Simulation summary

HISS gives SrCaAu2Ga2 (space group P-3m1) a lowest Γ-point phonon frequency excluding acoustic modes (imaginary reported as negative) of 59.24 cm^-1.
SevenNet-l3i5 (machine-learned potential) gives Zr2MoMg (space group P4/mmm) (remark: doubtful: it relaxed to a cell whose proportions differ from the given one's by over 8%) a lowest Γ-point phonon frequency excluding acoustic modes (imaginary reported as negative) of 103.2 cm^-1.
CHGNet 0.3.0 (machine-learned potential) gives GeC (space group P-6m2) a lowest Γ-point phonon frequency excluding acoustic modes (imaginary reported as negative) of 49.13 cm^-1.
DFT (PBEsol) gives rock-salt SrO (space group Fm-3m) (-0.8% uniaxial strain along [111]) a lowest Γ-point phonon frequency excluding acoustic modes (imaginary reported as negative) of 207.6 cm^-1, a mean electronic dielectric constant ε_∞ of 3.888, a static refractive index n(0) averaged over directions of 1.972 and a double refraction (n_e − n_o) of -0.004. Experimentally, unstrained SrO (Fm-3m) has an electronic permittivity of 3.46 and a refractive index of 1.8695 (at 600 nm).
hybrid DFT (HSE06) gives BaSbO3 (space group R-3) (-0.75% biaxial strain in the (11-20) plane) a lowest Γ-point phonon frequency excluding acoustic modes (imaginary reported as negative) of 36.76 cm^-1.
DFT (PBEsol) predicts that cubic CaZrF6 (space group Fm-3m) (under biaxial strain of +2.4% in the (001) plane, other dimensions fixed) has a lowest Γ-point phonon frequency excluding acoustic modes (imaginary reported as negative) of 60.79 cm^-1, a mean electronic dielectric constant ε_∞ of 1.957, a static refractive index n(0) averaged over directions of 1.399 and a double refraction (n_e − n_o) of 0.000.
PET-MAD-S 1.6 (machine-learned potential) predicts that LiTiZnGa (space group Pmmm) has a lowest Γ-point phonon frequency excluding acoustic modes (imaginary reported as negative) of 18.12 cm^-1.
DFT (PBEsol) predicts that K2Li2TiSe4 (space group C222) has a lowest Γ-point phonon frequency excluding acoustic modes (imaginary reported as negative) of 29.17 cm^-1, a mean electronic dielectric constant ε_∞ of 4.497 and a static refractive index n(0) averaged over directions of 2.120.
DFT (PBEsol) predicts that BaSe3 (space group P-42_1m) (under 1 GPa pressure) has a lowest Γ-point phonon frequency excluding acoustic modes (imaginary reported as negative) of 61.31 cm^-1, a κ_l,avg (300 K) of 1.411 W/(m K), a κ_ph(300 K) perpendicular to the c axis of 1.396 W/(m K), a κ_L along the c axis at 300 K of 1.442 W/(m K) and a direction-averaged lattice contribution to the thermal conductivity at 300 K with every element isotopically pure of 1.423 W/(m K). Measurements on BaSe3 (P-421m) at ambient pressure find a thermal conductivity of 1.07 W/(m K) (polycrystal, 295 K, total thermal conductivity of a semiconductor).
DFT (r2SCAN) predicts that LaYTl2Te3S (space group Pm) has a lowest Γ-point phonon frequency excluding acoustic modes (imaginary reported as negative) of 26.09 cm^-1, a mean electronic dielectric constant ε_∞ of 7.872 and a static refractive index n(0) averaged over directions of 2.806.
hybrid DFT (HSE06) gives AgBiOTe (space group Cmme) (at 1.5 GPa) a lowest Γ-point phonon frequency excluding acoustic modes (imaginary reported as negative) of -33.88 cm^-1.
PET-OMat-S (machine-learned potential) gives Ga2Al2BSb5 (space group R3m) a lowest Γ-point phonon frequency excluding acoustic modes (imaginary reported as negative) of 34.14 cm^-1.
MACE-MPA-0 (machine-learned potential) gives omega-phase Nb a lowest Γ-point phonon frequency excluding acoustic modes (imaginary reported as negative) of -143.8 cm^-1.
DFT (LDA) gives chalcopyrite ZnSnAs2 (space group I-42d) (+1% biaxial strain in the (001) plane, other dimensions held) a lowest Γ-point phonon frequency excluding acoustic modes (imaginary reported as negative) of 65.03 cm^-1.
hybrid DFT (HSE06) gives Ga2AlBAs4 (space group P-42m) a lowest Γ-point phonon frequency excluding acoustic modes (imaginary reported as negative) of 87.51 cm^-1.
DFT (PBEsol) gives In4As2PSb (space group I-4) (under biaxial strain of +2% in the (001) plane, other dimensions fixed) a lowest Γ-point phonon frequency excluding acoustic modes (imaginary reported as negative) of 51.06 cm^-1.
HSE03 predicts that ZrPtPdZn (space group F-43m) has a lowest Γ-point phonon frequency excluding acoustic modes (imaginary reported as negative) of 82.55 cm^-1.
MACE-MPA-0 (machine-learned potential) predicts that Al2Tl2SSe3 (space group P3m1) has a lowest Γ-point phonon frequency excluding acoustic modes (imaginary reported as negative) of 25.43 cm^-1.
DFT (PBEsol) predicts that cuprite Cu2O (under +4.5% shear between [110] and [001]) has a lowest Γ-point phonon frequency excluding acoustic modes (imaginary reported as negative) of 65.48 cm^-1.
DFT (PBEsol) gives CsKIn2Pb2 (space group P4mm) a lowest Γ-point phonon frequency excluding acoustic modes (imaginary reported as negative) of 29.07 cm^-1.
DFT (PBEsol) predicts that Mg2SeTe (space group P3m1) has a lowest Γ-point phonon frequency excluding acoustic modes (imaginary reported as negative) of 45.34 cm^-1, a κ_l,avg (300 K) of 7.984 W/(m K), a κ_ph(300 K) perpendicular to the c axis of 8.480 W/(m K), a κ_L along the c axis at 300 K of 6.992 W/(m K) and a direction-averaged lattice contribution to the thermal conductivity at 300 K with every element isotopically pure of 8.315 W/(m K).
PET-MAD-S 1.6 (machine-learned potential) predicts that In5GaAs3P3 (space group P3m1) has a lowest Γ-point phonon frequency excluding acoustic modes (imaginary reported as negative) of 31.59 cm^-1, a κ_l,avg (300 K) of 18.68 W/(m K), a κ_ph(300 K) perpendicular to the c axis of 19.86 W/(m K), a κ_L along the c axis at 300 K of 16.31 W/(m K) and a direction-averaged lattice contribution to the thermal conductivity at 300 K with every element isotopically pure of 18.76 W/(m K).
hybrid DFT (HSE06) predicts that Li5NBr2 (space group Immm) (+1.12% shear strain between [010] and [100]) has a lowest Γ-point phonon frequency excluding acoustic modes (imaginary reported as negative) of 78.86 cm^-1.
MACE-MPA-0 (machine-learned potential) predicts that B19 TiPt (space group Pmma) (+2% biaxial strain in the (001) plane) has a lowest Γ-point phonon frequency excluding acoustic modes (imaginary reported as negative) of 59.96 cm^-1.